Simulation summary

[DFT-HSE06] Cu2CoSeO6 [P-1, triclinic]: sizes of the largest moments within atomic spheres (Co) = 2.57 μB, sizes of the largest moments within atomic spheres (Cu) = 0.74 μB
[DFT-HSE06] Sr2Co2O5 [Ima2, orthorhombic]: sizes of the largest moments within atomic spheres (Co) = 3.03 μB, sizes of the largest moments within atomic spheres (O) = 0.30 μB; vs expt.: ordered moment = 3.12 μB (for Co, give or take 0.13, the larger of two, on the octahedral site, at 10 K, by neutron diffraction, on a powder)
[DFT-HSE06] Rb2MnZr3O8 [R3m]: sizes of the largest moments within atomic spheres (Mn) = 4.18 μB
[DFT-HSE06] MgV6O5F19 [P1]: sizes of the largest moments within atomic spheres (V) = 0.79 μB
[DFT-HSE06] Cu(HSeO3)2 [P2_1/c, monoclinic]: sizes of the largest moments within atomic spheres (Cu) = 0.76 μB
[DFT-HSE06] K3Cu2ZnF9 [P-3m1, trigonal]: sizes of the largest moments within atomic spheres (Cu) = 0.86 μB
[DFT-HSE06] NaInUCl6 [P-31c, trigonal]: sizes of the largest moments within atomic spheres (U) = 1.88 μB
[DFT-HSE06] BaCuO2 [Cmcm, orthorhombic]: sizes of the largest moments within atomic spheres (Cu) = 0.64 μB, sizes of the largest moments within atomic spheres (O) = 0.19 μB
[DFT-HSE06] MnRhTiO6 [P-31c]: sizes of the largest moments within atomic spheres (Mn) = 2.69 μB, sizes of the largest moments within atomic spheres (Rh) = 0.51 μB
[DFT-HSE06] Fe3(PO4)2(OH)2 [P2_1/c, monoclinic]: sizes of the largest moments within atomic spheres (Fe) = 4.02 μB
[DFT-HSE06] La2MgIrO6 [P2_1/c, monoclinic]: sizes of the largest moments within atomic spheres (Ir) = 0.51 μB; vs expt.: ordered moment = 0.6 μB (for Ir, new refinement of earlier neutron powder data)
[DFT-HSE06] rutile FeF2 [P42/mnm]: sizes of the largest moments within atomic spheres (Fe) = 3.46 μB; vs expt.: ordered moment = 4.05 μB (for Fe, at a low temperature)